Task: estimate the r2SCAN meta-GGA result for the strontium platinum titanium oxide Sr15PtTi16O48 (space group I4mm, tetragonal).
Answer: volume 12.1 Å³ per atom

Q: What does r2SCAN meta-GGA give for the aluminum titanium oxide AlTi6O3 (space group P63/mmc, hexagonal)?
A: The volume is 12.4 Å³ per atom.

Task: estimate the r2SCAN meta-GGA result for Bi4O7 (space group P-1).
Answer: volume 15.6 Å³ per atom
In experiments on Bi4O7 (P-1), the volume is 15.47 Å³/atom (diffraction).

Task: estimate the r2SCAN meta-GGA result for the magnesium hafnium zirconium nitride MgHfZr2N4 (space group I4/mmm, tetragonal).
Answer: volume 11.6 Å³ per atom

Q: What does r²SCAN+rVV10 give for GdAg16In15Se16S16 (space group P2)?
A: The volume is 25.9 Å³ per atom.

Task: estimate the r²SCAN+rVV10 result for KPb4Sn10MoTe16 (space group P4/mmm, tetragonal).
Answer: volume 32.3 Å³ per atom

Q: What does r²SCAN+D4 give for MoS8 (space group P-1)?
A: The volume is 21.9 Å³ per atom.

Q: What does r²SCAN+rVV10 give for CaLu2ZrTe6 (space group C2/m)?
A: The volume is 32.4 Å³ per atom.